First-principles data

Calculations on BaPdSiGe2 (I4mm) (+3% biaxial strain in the (100) plane) with r²SCAN yield a lowest optical phonon at the zone centre (negative if imaginary) of 90.96 cm⁻¹.

Calculations on BaMg₃ (#194) with r²SCAN yield a density of 2.552 g/cm³, a mean distance to the nearest neighbour of 3.304 Å, a lattice constant a of 7.722 Å, a lattice constant c of 5.298 Å and a mean distance from the Ba site to its 12 nearest neighbours of 3.809 Å.

With PBEsol, we obtain for CaZnSn (P63mc) (at 0.5 GPa) a volume of 22.6 Å³ per atom. When CaZnSn (P63mc) at ambient pressure is measured, the volume is 23.86 Å³/atom (diffraction).

Calculations on Ba₂Sr₂Ag₄SbAs₃ (#8) with r²SCAN yield a volume of 27.3 Å³ per atom.

With v2-sregTM, we obtain for SrCaAuZn (#38) a density of states within about 0.2 eV of the Fermi level of 0.669 states/eV per atom and a mean Fermi velocity of 4.198 10⁵ m/s.

Calculations on B₁₂SiC (#160) with r²SCAN yield a volume of 8.0 Å³ per atom.

With HSEsol, we obtain for Cr3Si-type V₃As a computed band gap of 0.00 eV. Experiment gives it a band gap of 0 eV (A15, a metal, no gap).

With PBEsol, we obtain for In₃GaSeS₃ (#6) (-3% (001) biaxial strain) (remark: doubtful: it relaxed to a cell whose proportions differ from the given one's by over 8%) a volume of 21.8 Å³ per atom.